Simulation summary

compound & symmetry & case & functional & remark & result & experimental value \\
\hline
AlInSi2S6 & Cm & +2.4% uniaxial strain along [100], other dimensions held & rVV10 & - & theoretical E_g 1.2 eV & - \\
YFI2 & P6_3/mmc & ε_biax = -1.5% in the (11-20) plane & HSE06+D3 & without LO-TO splitting & highest-frequency Γ mode without LO–TO splitting 302 cm-1 & - \\
rhombohedral GeTe & - & sheared by +1.5% between the [0001] and [1-100] axes & PET-OMAD-S (machine-learned potential) & without LO-TO splitting & highest-frequency Γ mode without LO–TO splitting 108 cm-1 & unstrained GeTe (rhombohedral, R3m): highest zone-centre phonon 122 cm⁻¹ (A1 mode, Raman) \\
SrB2C2 & P4/mbm & - & r2SCAN meta-GGA & - & cell volume per atom 12 Å³ per atom & - \\
ZnAu2Al & Cm & - & r2SCAN meta-GGA & - & cell volume per atom 16 Å³ per atom & - \\
CaPt4Ag & F-43m & - & SCAN & - & density of states within about 0.2 eV of the Fermi energy 0.558 states/eV per atom & - \\
BeZn5S4Se2 & P3m1 & - & r2SCAN meta-GGA & - & ΔE_f -1.0 eV/atom & - \\
NiAs-type BaO & - & - & r2SCAN meta-GGA & - & Hill shear modulus 29.89 GPa; Young's modulus (Voigt–Reuss–Hill average) 79.16 GPa; elastic constant C11 114.8 GPa; elastic constant C12 65.94 GPa; elastic constant C13 35.98 GPa & BaO (rock salt, Fm-3m): shear modulus 36.7 GPa (280 K, adiabatic, Hill average of single-crystal constants, ultrasonic pulse) \\
NaLi3Sr2Te4 & Cm & - & r2SCAN meta-GGA & - & total (electronic + ionic) dielectric constant 9 & - \\
SrHfO3 & R-3 & ε_biax = -1% in the (0001) plane & TPSSh & - & theoretical lowest direct bandgap 5.853 eV & SrHfO3 (Pnma): band gap 6.1 eV (film, spectroscopic ellipsometry) \\
AuAlS2 & P2/c & - & HSE06 hybrid DFT & - & shortest S–X distance (X in the first shell) 2.336 Å; maximum first-shell bond length around sulfur 2.482 Å & - \\
BaAuZnGe2 & I4mm & - & r2SCAN meta-GGA & - & ΔE_f -0.4 eV/atom & - \\
Ti2Ru3IrAl2 & I-4m2 & - & PET-MAD-S 1.6 (machine-learned potential) & - & ΔE_f -1.0 eV/atom & - \\
YCd2SbO6 & R3 & - & GAM & doubtful: it includes the strain energy of another functional's geometry & ΔE_f -1.7 eV/atom & - \\
LuSeF & P-6m2 & - & DFT (PBEsol) & - & mean electronic dielectric constant ε_∞ 6.874; mean long-wavelength refractive index 2.622; birefringence (n_e − n_o) 0.031 & - \\
LaCoNiAs2 & I-4m2 & uniaxial [001] strain of -3% & HSE06 hybrid DFT & doubtful & E(ε) − E(0) 3.289 meV per atom; uniaxial stress (tension positive) -1.631 GPa & - \\
Mg2HgSeTe2 & Cm & in the unit cell of Cd2HgSeTe2 & MACE-MPA-0 (machine-learned potential) & - & lowest optical phonon frequency at Γ (imaginary shown as negative) 37.98 cm-1 & - \\
Cu3Se2 & R32 & in the unit cell of Pd3Se2 & N12 & - & density of states within about 0.2 eV of the Fermi energy 0.971 states/eV per atom & - \\
Ti4C2GeZn & P-6m2 & - & DFT (PBEsol) & without LO-TO splitting & highest-frequency Γ mode without LO–TO splitting 655 cm-1 & - \\
Ca2IrB & R3m & - & HSE06 hybrid DFT & doubtful & mean Fermi speed 4.550 10⁵ m/s & - \\
Ba2MgCd3Ge4 & C222 & ε_biax = +1% in the (001) plane & vdW-DF-C09 & doubtful & density of states within about 0.2 eV of the Fermi energy 0.356 states/eV per atom & - \\
Cd2Sn2SeTe3 & R3m & - & MACE-MPA-0 (machine-learned potential) & - & ΔE_f -0.3 eV/atom & - \\
BaPb3S4 & Cmmm & - & MN15 & - & theoretical lowest direct bandgap 2.712 eV & - \\
K2Ba2GaBO6 & Cm & - & HLE16 & doubtful & directional harmonic mean hole mass ⟨1/m_h*⟩⁻¹ 9.069 m_e & - \\